First-principles data

With r²SCAN+rVV10, we obtain for AgCuHgGeTe4 [I-4] a ρ_calc of 6.64 g/cm3, an energy above the convex hull of competing phases of 8 meV per atom, a cohesive energy E_c of 2.87 eV atom⁻¹ and a total DOS at the Fermi energy of 0.03 per eV per atom. Calculations on Ruddlesden-Popper Ba2O4Zr (wavelength: 200) with HSE06 with independent particles, at long wavelengths yield an independent-particle refractive index n(λ → ∞) from the HSE06 band structure of 1.95 and a Δn(ω→0) (IPA on HSE06 bands) of 0.043. With DFT-r2SCAN, we obtain for Mg7Ga4 [P-6m2] a net magnetization of 0.00 Bohr magnetons per atom. Calculations on monoclinic Cd30OSe6Te24 [Cm, no. 8] (NSP calculation) with r²SCAN+rVV10 yield a ρ_calc of 5.73 g/cm3 and a cohesive energy E_c of 2.50 eV atom⁻¹. Calculations on BiAsO4 [I41/a] with DFT-HSE06 yield a formation energy from the elements of -1.29 eV atom⁻¹. Experimentally, BiAsO4 (phase not stated) has a formation enthalpy of -795.21 kJ/mol (298.15 K). With DFT-r2SCAN, we obtain for FeB-type PtY [Pnma, no. 62] a formation energy from the elements of -1.35 eV atom⁻¹. Experiment gives PtY (Pnma) a formation enthalpy of -208 kJ/mol, or -1.078 eV/atom (powder, direct synthesis calorimetry at 1473 K). Calculations on monoclinic Er2Ga3Pd [Cm, no. 8] with DFT-PBEsol yield a ρ_calc of 9.53 g/cm3, an energy above the convex hull of competing phases of 25 meV per atom and a total DOS at the Fermi energy of 0.45 per eV per atom. Calculations on CuAlGeSe4 [I-4] with derived from HSE06, and from the study of doping limits (r²SCAN, against HSE06's band edges) yield a Fermi energy range ΔE_F between the two doping limits of 1.10 eV. With DFT-r2SCAN, we obtain for cubic Ba2O6SrTe [Fm-3m, no. 225] a bulk modulus K of 110 GPa. Calculations on the triclinic Ca7O32PdZn24(1-11) surface [P1, no. 1] with DFT-r2SCAN yield a surface energy γ of 0.84 J/m^2. Calculations on the monoclinic CuNb3O8(111) surface [C2/m, no. 12] with HSE06, as a correction to r²SCAN+rVV10 (remark: a learned potential puts a cut that couldn't be used 0.19 J/m² lower) yield a HSE06 ionization potential of 6.81 eV and a hybrid-functional (HSE06) electron affinity at the most stable facet of 5.05 eV. With DFT-r2SCAN, we obtain for the (0001) surface of ZrZn3 [P63/mmc] a workfunction of 3.82 eV. Calculations on SrGeO3 [P-1] with DFT-HSE06 yield a calculated direct gap E_g^dir of 5.18 eV, a calculated SOC-corrected band gap of 5.18 eV, a ρ_calc of 4.53 g/cm3 and an energy above the convex hull of competing phases of -52 meV per atom. In experiments on SrGeO3 (cubic perovskite, Pm-3m), the smallest direct gap is 3.5 eV and the band gap is 2.8 eV. In experiments on SrGeO3 (triclinic, P-1), the density is 4.47 g/cm³ (direct density measurement). With DFT-PBEsol, we obtain for the cubic copper(I) arsenide(110) surface a surface energy γ of 0.89 J/m^2. Calculations on CaGaO(BO3) [Ccc2] with DFT-HSE06 yield a calculated band-gap energy of 5.83 eV. Calculations on monoclinic Br6Sn2Sr [C2/m, no. 12] with rev-vdW-DF2 yield a formation energy from the elements of -1.25 eV atom⁻¹.